Task: estimate the DFT-PBEsol result for 7 µm of 3C-SiC, doped to 1e16 cm⁻³.
Answer: formation energy relative to the binaries 0.0 meV/atom

Task: estimate the r2SCAN+rVV10 result for the (111) surface of AcIn (Pm-3m).
Answer: work function Φ 3.35 eV

Q: What does r2SCAN+rVV10 give for the Li₃LaBi₂(0001) surface (P3̄m1)?
A: The ionization potential is 3.30 eV.

Task: estimate the DFT-r2SCAN result for Y₃ThP₄ (Pm3̄m).
Answer: total magnetic moment per atom 0.00 μ_B/atom

Q: What does DFT-r2SCAN give for AlMoReO₈ (P2₁/m)?
A: The total magnetic moment per atom is 0.00 μ_B/atom.

Q: What does r2SCAN (on a learned potential's structures, which DFT didn't relax again where its forces were small, with any size correction from that potential's own relaxations) give for takedaite (Ca₃(BO₃)₂) (ion: Cu, by: interstitial, directions: 1)?
A: The Cu interstitial migration barrier is 0.60 eV.

Task: estimate the VASP (PBEsol) result for WSe₂–30% WS₂ solid solution with 10^20.68 cm⁻³ Nb doping, grown at 650 °C (anion share 0.7).
Answer: log10 of the free hole concentration p in cm⁻³ 20.68, acceptor level above the valence band maximum 0.0881 eV, log10 concentration at the solubility limit (at./cm³) 20.85 and supersaturation expressed as a chemical potential difference -0.0917 eV

Task: estimate the DFT code (r2SCAN, Freysoldt) result for threefold vacancy in polar HfO2 at Δμ(O) = −2.6 eV.
Answer: first-electron relaxation energy 1.04 eV, E_opt of the first trapped electron 3.27 eV and binding energy (BE) 0.000 eV

Q: What does DFT-r2SCAN give for the (10-11) surface of AcRhSb (P-6m2)?
A: The surface energy γ is 0.81 J/m^2.

Q: What does DFT-r2SCAN give for CsCl-type ScPt?
A: The total magnetic moment per atom is 0.00 μ_B/atom.

Q: What does DFT-r2SCAN give for CoCuGa (P2/m)?
A: The E_form is -0.09 eV/atom.

Q: What does our DFT code (PBEsol) give for Si: the Si(001) surface with 2 C and 1 O added, structure dfe5b7?
A: The energy referenced to the starting point is -0.57 eV.

Q: What does r2SCAN+rVV10 give for Nb₄WTe₂S₂ (C2/m)?
A: The cell volume per atom is 18.7 Å³/atom.

Task: estimate the DFT-r2SCAN result for Mg₂TiNi₂ (P4/mmm).
Answer: total magnetic moment per atom 0.00 μ_B/atom

Task: estimate the DFT-r2SCAN result for Na₂ThP₂ (P3̄m1).
Answer: crystal density 4.59 g cm⁻³, energy relative to competing phases -38 meV/atom and E_coh 4.02 eV/atom

Q: What does DFT-r2SCAN give for Ca₃Cu₂Si₂ (R3̄m)?
A: The E_form is -0.42 eV/atom.

Q: What does DFT-r2SCAN give for LaRh₆GaGe₃ (P6̄m2)?
A: The total magnetic moment per atom is 0.00 μ_B/atom.

Q: What does r2SCAN+rVV10 give for the ZrMo₂O₈(0001) surface (P3̄m1)?
A: The semilocal ionisation potential IP = E_vac − EV is 9.15 eV and the E_vac − E_CBM (semilocal DFT) is 5.54 eV.

Task: estimate the DFT-r2SCAN result for Na₃WO₄Br (P6₃mc).
Answer: cell volume per atom 20.6 Å³/atom

Task: estimate the DFT-r2SCAN result for Pt₂Al₃ (P3̄m1).
Answer: E_form -1.08 eV/atom
Experiment gives it a formation enthalpy of -475 kJ/mol, or -0.9846 eV/atom (quoted from the de Boer and Pretorius compilations).

Task: estimate the r2SCAN+rVV10 result for the WSe₃Cl(010) surface (P1̄) (remark: perhaps lowered by a distortion).
Answer: surface energy γ 0.17 J/m^2

Task: estimate the DFT code (PBEsol) result for SiO2: α-quartz with 2 H added, in charge state +2, structure f892c8.
Answer: energy referenced to the starting point 0.80 eV

Task: estimate the DFT-r2SCAN result for Y₂Hf₂O₅Se₂ (I4/mmm).
Answer: total magnetic moment per atom 0.00 μ_B/atom

Task: estimate the DFT-r2SCAN result for Ba5Ta2O10 (C2/m).
Answer: cell volume per atom 18.5 Å³/atom